DFT results

PNF2 (space group Cmc2_1) by r2SCAN+rVV10 → bulk modulus 18 GPa
ZnCo3S4 (space group Pmn2_1) by r2SCAN → bulk modulus 73 GPa
Mn3Pd2Ga (space group C2/m) by r2SCAN → bulk modulus 121 GPa
cubic perovskite LaCoO3 by r2SCAN → bulk modulus 218 GPa [measured: LaCoO3 (R-3c): bulk modulus 134 GPa (powder, 120 K, neutron diffraction to 6 GPa)]